DFT results

Task: estimate the r2SCAN+D3 result for beta-BiI in C2/m.
Answer: average volume per atom 40.9 Å^3/atom
When BiI (C2/m) is measured, the volume is 39.78 Å³/atom (diffraction).

Task: estimate the GGA-PBE result for Al3Pd2La in #191.
Answer: average volume per atom 18.9 Å^3/atom
Measurements on it find a volume of 18.51 Å³/atom (diffraction).

Task: estimate the r2SCAN+U result for CrTl2Cl4 in #64.
Answer: average volume per atom 28.4 Å^3/atom

Task: estimate the r²SCAN result for U2Se4S in #137.
Answer: average volume per atom 22.8 Å^3/atom

Task: estimate the r2SCAN+U result for Fe4Ca14O19 in #12.
Answer: average volume per atom 13.4 Å^3/atom

Q: What does r²SCAN give for Hg4YNaO4 in #15?
A: The average volume per atom is 17.9 Å^3/atom.

Q: What does r²SCAN give for KTeO3 in Ima2?
A: The average volume per atom is 15.5 Å^3/atom.

Q: What does r²SCAN give for RhFeTe in #216?
A: The average volume per atom is 18.8 Å^3/atom.

Task: estimate the r2SCAN+rVV10 result for NiBO3 in #167.
Answer: average volume per atom 8.2 Å^3/atom

Task: estimate the r²SCAN result for MoO3 in I4/m (no spin).
Answer: average volume per atom 13.2 Å^3/atom
In experiments on MoO3 (Pnma), the volume is 12.69 Å³/atom (diffraction).

Q: What does GGA-PBE give for L12 Mn3Rh in Pm-3m?
A: The average volume per atom is 12.5 Å^3/atom.

Q: What does r²SCAN give for CuLuSe2 in #113?
A: The average volume per atom is 22.0 Å^3/atom.